{"compound": "cubic RuIr", "space_group": "Pm-3m, no. 221", "method": "optB88-vdW", "net moment [μB/atom]": 0.4}
{"compound": "Bi2FeAlO6", "space_group": "P4/mmm", "system": "at 4.5 GPa", "method": "PBEsol", "remark": "doubtful", "net moment [μB/atom]": 0.2}
{"compound": "tetrataenite (NiFe)", "measured": "Fe0.5Ni0.5 (alloy, Fm-3m): saturation moment per atom 1.65 μB (magnetisation)", "method": "PBEsol", "net moment [μB/atom]": 1.6}
{"compound": "orthorhombic MnCoPtPd", "space_group": "Pmmm, no. 47", "method": "PBE", "net moment [μB/atom]": 1.5}
{"compound": "trigonal PtSnReS6", "space_group": "P3m1, no. 156", "method": "PBE", "net moment [μB/atom]": 0.1}
{"compound": "rhombohedral Cs2Ni3ZrF12", "space_group": "R-3m, no. 166", "method": "PBE+U", "net moment [μB/atom]": 0.1}
{"compound": "LiV2O5", "space_group": "Pnma", "method": "PBEsol", "net moment [μB/atom]": 0.1}
{"compound": "monoclinic ordered Mg0.5Cd0.5MnO2", "space_group": "Pm, no. 6", "method": "PBE", "net moment [μB/atom]": 1.2}
{"compound": "rhombohedral Ga3V2As3", "space_group": "R32, no. 155", "method": "PBE", "net moment [μB/atom]": 0.2}
{"compound": "orthorhombic Mn2FeNi3", "space_group": "Pmmm, no. 47", "system": "+2.25% shear strain between [010] and [100]", "method": "RPBE", "net moment [μB/atom]": 2.0}
{"compound": "VTaSe4", "space_group": "Cmmm", "method": "PBE", "net moment [μB/atom]": 0.3}
{"compound": "orthorhombic CrFeBAs", "space_group": "Pmn21, no. 31", "method": "r2SCAN", "net moment [μB/atom]": 0.9}
{"compound": "FeCl2", "system": "two-dimensional crystal", "method": "LDA", "net moment [μB/atom]": 1.3}
{"compound": "hexagonal ordered CrP0.5Sb0.5", "space_group": "P-6m2, no. 187", "method": "LDA", "remark": "not the ground state", "net moment [μB/atom]": 1.2}
{"compound": "tetragonal VWN2", "space_group": "P4/mmm, no. 123", "system": "on the lattice of TiWN2", "method": "rSCAN", "net moment [μB/atom]": 0.4}
{"compound": "tetragonal CoPtNi6", "space_group": "P4/mmm, no. 123", "method": "WC", "net moment [μB/atom]": 0.8}
{"compound": "trigonal FePtNi", "space_group": "P3m1, no. 156", "system": "-0.8% biaxial strain in the (11-20) plane", "method": "PBEsol", "net moment [μB/atom]": 1.2}
{"compound": "rhombohedral Bi2RuFeO6", "space_group": "R3, no. 146", "system": "+6.75% shear strain between [1-100] and [0001]", "method": "r2SCAN", "net moment [μB/atom]": 0.5}
{"compound": "rhombohedral InVO3", "space_group": "R32, no. 155", "method": "PBE", "net moment [μB/atom]": 0.4}
{"compound": "grattarolaite (Fe3PO7)", "method": "PBEsol", "remark": "not the ground state", "net moment [μB/atom]": 1.4}
{"compound": "monoclinic VCuCl2F", "space_group": "C2/m, no. 12", "system": "at 3 GPa", "method": "PBEsol", "remark": "doubtful: it relaxed to a cell whose proportions differ from the given one's by over 8%", "net moment [μB/atom]": 0.0}
{"compound": "Mn3Ge", "space_group": "Pm-3m", "measured": "Mn3Ge (D0_22, I4/mmm): saturation moment per atom 0.23 μB (298 K, composition Mn3.4Ge)", "method": "AM05", "net moment [μB/atom]": 1.3}
{"compound": "monoclinic WVSe4", "space_group": "P21/c, no. 14", "system": "spins alternating (001) planes", "method": "PBEsol", "net moment [μB/atom]": 0.0}
{"compound": "rhombohedral FeCoNi2", "space_group": "R3m, no. 160", "method": "PBEsol", "net moment [μB/atom]": 1.4}